Computed values

When La2Hf2O7 (pyrochlore, Fd-3m) is measured, the optical gap is 5.55 eV (film, indirect, annealed at 950 C, transmittance Tauc plot). When pyrochlore La2Hf2O7 (space group Fd-3m) is calculated with DD-r2SCANH with spin-orbit coupling, the calculated energy band gap is 6.86 eV.
We ran HSE06 on Pr$_4$Sr$_3$O$_9$ (space group P$\bar{3}$m1) (remark: 4f levels left out) and found that its calculated energy band gap is 5.01 eV.
We ran HSE06 on Al$_5$CuO$_9$ (space group P$\bar{3}$) and found that its calculated energy band gap is 2.94 eV.
When B$_3$S$_4$F (space group P3$_1$21) is calculated with r2SCAN, the calculated energy band gap is 3.46 eV.
We ran HSE06 on RbCs$_2$TeF (space group Imma) and found that its calculated energy band gap is 2.92 eV.
We ran PBEsol on V$_5$Zn$_6$Li$_5$NaSbO$_{24}$ (space group P1) and found that its calculated energy band gap is 3.26 eV.
We ran DD-r2SCANH with spin-orbit coupling on GeSi$_{35}$C$_{36}$ (space group P3m1) and found that its calculated energy band gap is 1.32 eV.
When Ni$_4$CaO$_8$ (space group P6$_3$/mmc) is calculated with r2SCAN+U+rVV10, the calculated energy band gap is 0.47 eV.
When niobium oxide arsenate (space group P$\bar{1}$) is calculated with r2SCAN, the calculated energy band gap is 2.72 eV.
When erbium monosilicate (space group C2/c) is calculated with HSE06 (remark: 4f levels left out), the calculated energy band gap is 5.93 eV.
We ran HSE06 on InZn$_3$HgLiS$_6$ (space group P1) and found that its calculated energy band gap is 2.62 eV.
When Nb$_{16}$Sr$_6$CsO$_{32}$ (space group Pmm2) is calculated with r2SCAN, the calculated energy band gap is 0.00 eV.
When Y6HfN6F2 (space group R-3m) is calculated with r2SCAN+rVV10, the calculated energy band gap is 0.00 eV.
When Ga16RhSn6SbO40 (space group P1) (start: r²SCAN) is calculated with GW (G0W0 from r2SCAN), the calculated energy band gap is 2.02 eV.
We ran HSE06+D3 on BiMg$_2$KTe (space group Pnma) and found that its calculated energy band gap is 1.51 eV.
When BeSiP$_2$ (space group I$\bar{4}$2d) is calculated with HSE06 with spin-orbit coupling, the calculated energy band gap is 1.85 eV.
We ran HSE06 on Zn$_3$BaSe$_4$ (space group P3$_1$21) and found that its calculated energy band gap is 2.35 eV.
Measurements on HfTiO4 (orthorhombic, Pbcn) find an optical gap of 3.42 eV (film, as deposited, indirect allowed transition, XPS Hf:Ti 0.48:0.52, optical absorption). We ran HSE06 on HfTiO4 (space group I41/a) and found that its calculated energy band gap is 4.97 eV.
We ran HSE06 on Bi$_2$Mg$_3$O$_{10}$H$_4$ (space group Cm) and found that its calculated energy band gap is 2.81 eV.
We ran an optimally tuned hybrid with spin-orbit coupling on Al$_2$Cd$_2$O$_5$ (space group Cc) and found that its calculated energy band gap is 3.68 eV.
We ran r2SCAN on PdRhBa$_2$ (space group P$\bar{3}$m1) and found that its calculated energy band gap is 0.00 eV.
Measurements on CdSb2O6 (P-31m) find a band gap of 3.48 eV (powder, diffuse reflectance). We ran HSE06 on CdSb$_2$O$_6$ (space group P312) and found that its calculated energy band gap is 3.00 eV.
We ran r2SCAN+rVV10 on Pt4Te7 (space group P3m1) and found that its calculated energy band gap is 0.00 eV.
When SnCaSe$_2$ (space group P4/mmm) is calculated with HSE06, the calculated energy band gap is 0.00 eV.